Simulation summary

Calculations on tetragonal PbTiO3 (space group P4mm) (+1.5% shear strain between [110] and [001]) with r2SCAN (remark: without LO-TO splitting) yield a maximum zone-center phonon frequency (no LO-TO splitting) of 741 1/cm. Experiment gives unstrained PbTiO3 (tetragonal, P4mm) a highest zone-centre phonon of 794 cm⁻¹ (single crystal, A1(LO3) mode, Raman).

With HSE06, we obtain for ordered Zn₀.₅Hg₀.₅PbS₂ (space group P4̄2m) (remark: without LO-TO splitting) a maximum zone-center phonon frequency (no LO-TO splitting) of 280 1/cm.

Calculations on RuAuZnSn (space group F4̄3m) with r2SCAN (remark: doubtful: differences from other cells or methods may come from unequal k-meshes, smearings or other settings; without LO-TO splitting) yield a maximum zone-center phonon frequency (no LO-TO splitting) of 163 1/cm.

Calculations on galena (PbS) with rVV10 (remark: without LO-TO splitting) yield a maximum zone-center phonon frequency (no LO-TO splitting) of 62 1/cm. When it is measured, the highest zone-centre phonon is 65.04 cm⁻¹ (300 K, zone-centre TO phonon).

With PBEsol, we obtain for ordered PbS₀.₂Se₀.₆Te₀.₂ (space group I4mm) (-2.25% [001] uniaxial strain, lateral dimensions fixed) (remark: without LO-TO splitting) a maximum zone-center phonon frequency (no LO-TO splitting) of 198 1/cm.

With PET-OMat-S (machine-learned potential), we obtain for kesterite Cu₂ZnGeTe₄ (remark: without LO-TO splitting) a maximum zone-center phonon frequency (no LO-TO splitting) of 203 1/cm.

Calculations on CaLaIrIn (space group Amm2) with PBEsol (remark: without LO-TO splitting) yield a maximum zone-center phonon frequency (no LO-TO splitting) of 179 1/cm.

With PBEsol, we obtain for Si₅Sn (space group P3m1) (remark: without LO-TO splitting) a maximum zone-center phonon frequency (no LO-TO splitting) of 481 1/cm.

Calculations on BaLa (space group Cmmm) with WC (remark: without LO-TO splitting) yield a maximum zone-center phonon frequency (no LO-TO splitting) of 94 1/cm.

Calculations on Ca5VO6 (space group C2/m) (+2% uniaxial strain along [010], other dimensions held) with HSE06 (remark: not the ground state; without LO-TO splitting) yield a maximum zone-center phonon frequency (no LO-TO splitting) of 485 1/cm.

With r2SCAN, we obtain for AlHf₄N₄ (space group I4/m) (remark: without LO-TO splitting) a maximum zone-center phonon frequency (no LO-TO splitting) of 551 1/cm.

Calculations on InSiTe₃ (space group C2/m) with r2SCAN+rVV10 (remark: without LO-TO splitting) yield a maximum zone-center phonon frequency (no LO-TO splitting) of 484 1/cm.

With r2SCAN, we obtain for ZrTiZn4 (space group F-43m) (+2.25% biaxial strain in the (001) plane, other dimensions held) (remark: without LO-TO splitting) a maximum zone-center phonon frequency (no LO-TO splitting) of 269 1/cm.

With PBEsol, we obtain for Rb₂LiTeH (space group P4/mmm) (remark: without LO-TO splitting) a maximum zone-center phonon frequency (no LO-TO splitting) of 757 1/cm.

Calculations on Mo₂CoB₂ (space group Immm) ((001)-plane biaxial strain: +1%) with HSE06 (remark: without LO-TO splitting) yield a maximum zone-center phonon frequency (no LO-TO splitting) of 623 1/cm.

With r2SCAN, we obtain for Cs2RbAlF6 (space group Fm-3m) (remark: without LO-TO splitting) a maximum zone-center phonon frequency (no LO-TO splitting) of 562 1/cm.

With PBEsol, we obtain for Li₇TaO₆ (space group R3) (remark: without LO-TO splitting) a maximum zone-center phonon frequency (no LO-TO splitting) of 741 1/cm.

Calculations on YAuIn (space group P6̄2m) (using the YPdIn cell parameters) with r2SCAN (remark: without LO-TO splitting) yield a maximum zone-center phonon frequency (no LO-TO splitting) of 187 1/cm.

With vdW-DF2, we obtain for 3R-MoSe₂ (remark: without LO-TO splitting) a maximum zone-center phonon frequency (no LO-TO splitting) of 302 1/cm. In the lab, MoSe2 (2H, P63/mmc) shows a highest zone-centre phonon of 353 cm⁻¹ (few layers, film, 2 layers, 300 K, confocal Raman).

Calculations on InAu₂Sb (space group Pmmm) with LDA (remark: without LO-TO splitting) yield a maximum zone-center phonon frequency (no LO-TO splitting) of 161 1/cm.

Calculations on Ba₃SrNb₂O₉ (space group P3̄m1) with PBEsol (remark: without LO-TO splitting) yield a maximum zone-center phonon frequency (no LO-TO splitting) of 820 1/cm.

With rVV10, we obtain for VB₂F₈ (space group C2/m) (remark: without LO-TO splitting) a maximum zone-center phonon frequency (no LO-TO splitting) of 1177 1/cm.

With HSE06, we obtain for TaGe (space group I41md) (remark: without LO-TO splitting) a maximum zone-center phonon frequency (no LO-TO splitting) of 262 1/cm.

Calculations on CoMoN₂ (space group P6₃/mmc) (using the CdMoN₂ cell parameters) with HSE06 (remark: without LO-TO splitting) yield a maximum zone-center phonon frequency (no LO-TO splitting) of 649 1/cm.

Calculations on CdSnPAs (space group I2₁2₁2₁) ((100)-plane biaxial strain: -2%) with PET-OMAD-S (machine-learned potential) (remark: without LO-TO splitting) yield a maximum zone-center phonon frequency (no LO-TO splitting) of 328 1/cm.

Calculations on ordered Mg₀.₂₅Cd₀.₂₅Zn₀.₅S (space group R3m) (-2.4% [112̄0] uniaxial strain) with PBEsol (remark: without LO-TO splitting) yield a maximum zone-center phonon frequency (no LO-TO splitting) of 382 1/cm.

Calculations on ZnFe₇N₂ (space group I4/mmm) with PET-OMat-S (machine-learned potential) (remark: without LO-TO splitting) yield a maximum zone-center phonon frequency (no LO-TO splitting) of 666 1/cm.

Calculations on GaBNAs (space group P6̄m2) with rev-vdW-DF2 (remark: without LO-TO splitting) yield a maximum zone-center phonon frequency (no LO-TO splitting) of 904 1/cm.

Calculations on Be2CuGaSe4 (space group I-42m) with PBEsol (remark: without LO-TO splitting) yield a maximum zone-center phonon frequency (no LO-TO splitting) of 511 1/cm.

Calculations on KNa2H3 (space group Immm) with r2SCAN (remark: without LO-TO splitting) yield a maximum zone-center phonon frequency (no LO-TO splitting) of 958 1/cm.

With PBEsol, we obtain for K₃Cu₃P₂ (space group R3̄m) (under 1 GPa) (remark: without LO-TO splitting) a maximum zone-center phonon frequency (no LO-TO splitting) of 384 1/cm.

With rVV10, we obtain for ordered SnS₀.₅Se₀.₅Te (space group P3m1) (remark: without LO-TO splitting) a maximum zone-center phonon frequency (no LO-TO splitting) of 229 1/cm.